Simulation summary

When BeSr2Sb2 (space group Pmmn) is calculated with HSE06, the calculated direct band gap is 0.41 eV and the calculated Eg (with SOC) is 0.00 eV. We ran HSE06 on Al2Ru (space group Fddd) and found that its calculated direct band gap is 1.71 eV and its calculated Eg (with SOC) is 0.58 eV. As measured, it has a band gap of 0.3 eV (polycrystal, 95% dense, Arrhenius fit of resistivity above 500 K).